Task: estimate the PBEsol result for CNb2Sn MAX phase in P63/mmc.
Answer: E_form -0.52 eV per atom

Task: estimate the r2SCAN+D3 result for TiBr4 in Pa-3.
Answer: volume 34.8 Å3/atom
As measured, it has a volume of 35.67 Å³/atom (diffraction).

Q: What does HSE06 give for YAB (Al3B4O12Y)?
A: The modulus of elasticity in shear (isotropic) is 91.3 GPa, the polycrystalline elastic modulus E is 238 GPa, the Poisson's ratio (polycrystalline average) is 0.305, the elastic stiffness constant C11 is 417 GPa, the elastic stiffness constant C12 is 212 GPa and the elastic stiffness constant C13 is 97.2 GPa.
Experimentally, it has a C11 of 404.7 GPa (295 K, ultrasonic pulse-echo), a C12 of 211.4 GPa (295 K, ultrasonic pulse-echo) and a C13 of 97.5 GPa (295 K, ultrasonic pulse-echo).

Q: What does HSE06 with spin-orbit coupling give for K4Ge(P2S6)2 in C2/c (on the r2SCAN+rVV10 structure)?
A: The theoretical Eg is 3.16 eV.
In experiments on K4Ge(P2S6)2 (monoclinic), the band gap is 3.0 eV (single crystal).

Task: estimate the PBE0 result for rock-salt SrO in Fm-3m.
Answer: K0 93 GPa
Experiment gives it a bulk modulus of 89.28 GPa (298 K, isothermal).

Task: estimate the revPBE+D3 result for epsilon-FeSi in P213.
Answer: local spin moment on Fe 0.00 μB

Q: What does r2SCANh give for zircon-type LuO4P?
A: The modulus of elasticity in shear (isotropic) is 76.8 GPa, the polycrystalline elastic modulus E is 199 GPa, the Poisson's ratio (polycrystalline average) is 0.298, the elastic stiffness constant C11 is 308 GPa, the elastic stiffness constant C12 is 33.3 GPa and the elastic stiffness constant C13 is 108 GPa.
When LuO4P (I41/amd) is measured, the shear modulus is 73.3 GPa (Hill average of elastic constants measured by Brillouin scattering), the Young's modulus is 192.1 GPa (Hill average of elastic constants measured by Brillouin scattering), the Poisson's ratio is 0.31 (Hill average of elastic constants measured by Brillouin scattering), the C11 is 320 GPa (Brillouin scattering), the C12 is 36 GPa (Brillouin scattering) and the C13 is 115 GPa (Brillouin scattering).

Task: estimate the r2SCAN result for O8Te3Zr in Ia-3 (geometry optimized at the r²SCAN+rVV10 level) (remark: of the electrons alone, at long wavelengths).
Answer: index of refraction 2.12 and birefringence Δn 0.000

Task: estimate the vdW-DF3-opt2 result for Br2LaS2Sb in P21/c.
Answer: volume 27.7 Å3/atom
In the lab, it shows a volume of 28.48 Å³/atom (diffraction).

Task: estimate the HSEsol result for Br2Ti in P-3m1.
Answer: volume 27.5 Å3/atom

Q: What does HSE06 give for monoclinic EuO4P?
A: The K0 is 122 GPa.
When it is measured, the bulk modulus is 127 GPa (polycrystal).

Q: What does r2SCANh give for rock-salt CaSe in Fm-3m?
A: The elastic stiffness constant C33 is 117 GPa, the elastic stiffness constant C44 is 30.2 GPa and the elastic stiffness constant C66 is 30.2 GPa.